According to DFT-r2SCAN, Ag2CdSnSe2S2 [C2] has a volume of 26.2 Å³ per atom. At the the RPA on a reaction (on r2SCAN's orbitals) level, CuAu-ordered GaAlAs2 [P-4m2] (reaction: release_As) shows a RPA reaction energy for release of solid As of 0.84 eV per As atom. At the DFT-r2SCAN level, Hf3AlO [No. 63] shows a shear modulus of elasticity of 88 GPa and a Young's modulus of 222 GPa. According to derived from the RPA on the spins' coupling (on r2SCAN+U's orbitals), Ca3MgMnO6 [No. 167] has an energy gain of the best antiparallel spin arrangement over parallel alignment in the random phase approximation of 6.4 meV per magnetic atom. According to r2SCAN+U, Cu5Cr2O10 [No. 2] has a crystallographic density D_x of 4.80 g cm⁻³ and a signed distance to the hull of all other phases (positive above) of 71 meV atom⁻¹. According to DFT-r2SCAN, the (110) surface of Mn3Pd7 [C2/m] has a surface energy γ of 1.76 J m⁻². According to diffusion Monte Carlo on cohesion (with LDA's fixed nodes, against r2SCAN+rVV10), rock-salt strontium monoselenide has a DMC correction to the cohesive energy of -0.22 eV per atom. At the diffusion Monte Carlo on cohesion (with LDA's fixed nodes) level, (NH4)2(HSO4)(H2PO4) [No. 4] shows a diffusion Monte Carlo cohesive energy of 3.94 eV per atom. According to r2SCANh, Cr6O11 [P-1] has a volume of 9.5 Å³ per atom. According to the RPA on the volume (on r2SCAN's orbitals), BaLa2H7 [No. 139] has a RPA equilibrium volume of 14.63 Å³ per atom. According to DFT-r2SCAN, delta-YH2 [Fm-3m] has a ΔE (rutile) of 282 meV atom⁻¹. At the DFT-r2SCAN level, Ag4HgGe2S7 [No. 9] shows a magnetic moment of 0.00 μ_B/atom. At the DFT-r2SCAN level, ZnIn2GeN4 (001) [No. 121] (remark: may be polar) shows a surface energy γ of 2.26 J m⁻². According to DFT-r2SCAN, Ag2HgGeTeSe3 (11-1) [No. 8] (remark: perhaps lowered by a distortion) has a surface energy γ of 0.25 J m⁻². According to DFT-HSE06, AgBi3S5 [C2/m] has a calculated minimum direct band gap of 1.20 eV, a crystallographic density D_x of 6.57 g cm⁻³ and a signed distance to the hull of all other phases (positive above) of -1 meV atom⁻¹. In the lab, it shows a band gap of 0.6 eV (polycrystal, 295 K, diffuse reflectance absorption edge) and a density of 6.8 g/cm³ (pavonite, synthetic). At the r2SCAN+DMFT at 600 K with a fixed double counting, paramagnetic level, ZrNb2C3 [Immm] shows a PM-state E_gap (DMFT) of 0.0 eV, a correlation-induced mass enhancement calculated with DMFT of 1.04, a largest unscreened (instantaneous) local moment along one axis within DMFT of 1.64 μ_B and a max. long-lived local moment m_z (DMFT, PM phase) of 0.07 μ_B.